First-principles data

compound & symmetry & theory & remark & result & expt. \\
\hline
VSe$_5$ & C222$_1$ & r2SCAN+rVV10 & - & max. atomic moment 1.27 μB; spontaneous magnetization 0.00 T; magnetic energy difference ΔE = E$_{other}$ − E$_{FM}$ (lowest-energy other order) -1.2 meV per magnetic atom & - \\
Nb2V5Cu3 & Pmm2 & r²SCAN & - & max. atomic moment 1.05 μB; spontaneous magnetization 0.00 T; magnitude of the spin polarisation of the Fermi-level density of states 3 % & - \\
Ba10Ni5O17 & Immm & r²SCAN & the magnetic order is undecided & max. atomic moment 1.11 μB; spontaneous magnetization 0.11 T; magnitude of the spin polarisation of the Fermi-level density of states 68 %; magnetic energy difference ΔE = E$_{other}$ − E$_{FM}$ (lowest-energy other order) 0.0 meV per magnetic atom & - \\
Ti4Si & Fmmm & r²SCAN & - & max. atomic moment 1.01 μB; spontaneous magnetization 0.02 T; magnitude of the spin polarisation of the Fermi-level density of states 1 % & - \\
La$_2$AgO$_4$ & P2$_1$/c & r²SCAN & the magnetic order is undecided & max. atomic moment 0.39 μB; spontaneous magnetization 0.11 T; magnetic energy difference ΔE = E$_{other}$ − E$_{FM}$ (lowest-energy other order) -1 meV per magnetic atom & - \\
GdInO$_2$ & P$\bar{1}$ & r²SCAN & the magnetic order is undecided & max. atomic moment 6.86 μB; spontaneous magnetization 0.00 T; magnitude of the spin polarisation of the Fermi-level density of states 5 %; magnetic energy difference ΔE = E$_{other}$ − E$_{FM}$ (lowest-energy other order) -3 meV per magnetic atom & - \\
CaFeGe & P4/nmm & r²SCAN & - & max. atomic moment 2.87 μB; spontaneous magnetization 0.00 T; magnitude of the spin polarisation of the Fermi-level density of states 0.00 %; magnetic energy difference ΔE = E$_{other}$ − E$_{FM}$ (lowest-energy other order) -172 meV per magnetic atom & - \\
FeB & I41/amd & r²SCAN & - & max. atomic moment 2.19 μB; spontaneous magnetization 1.52 T; magnitude of the spin polarisation of the Fermi-level density of states 39 %; magnetic energy difference ΔE = E$_{other}$ − E$_{FM}$ (lowest-energy other order) 29 meV per magnetic atom & FeB (FeB type, Pnma): saturation moment per atom 0.56 μB (bulk magnetic measurements); FeB (Pnma): ordered moment 1.1 μB (for Fe, 4 K, magnetisation) \\
NbWS$_5$ & Pm & r2SCAN+rVV10 & - & max. atomic moment 0.08 μB; spontaneous magnetization 0.00 T; magnitude of the spin polarisation of the Fermi-level density of states 1 % & - \\
MnInO(AsO$_4$) & P$\bar{1}$ & r2SCAN+U+rVV10 & - & max. atomic moment 4.20 μB; magnetic energy difference ΔE = E$_{other}$ − E$_{FM}$ (lowest-energy other order) -14 meV per magnetic atom & - \\
CuNiFeKrS$_4$ & C2/m & r2SCAN+rVV10 & - & max. atomic moment 3.26 μB; spontaneous magnetization 0.00 T; magnitude of the spin polarisation of the Fermi-level density of states 0.00 % & - \\
LuNbGe & P4/nmm & r²SCAN & the magnetic order is undecided & max. atomic moment 0.18 μB; spontaneous magnetization 0.12 T; magnitude of the spin polarisation of the Fermi-level density of states 31 %; magnetic energy difference ΔE = E$_{other}$ − E$_{FM}$ (lowest-energy other order) 2.7 meV per magnetic atom & - \\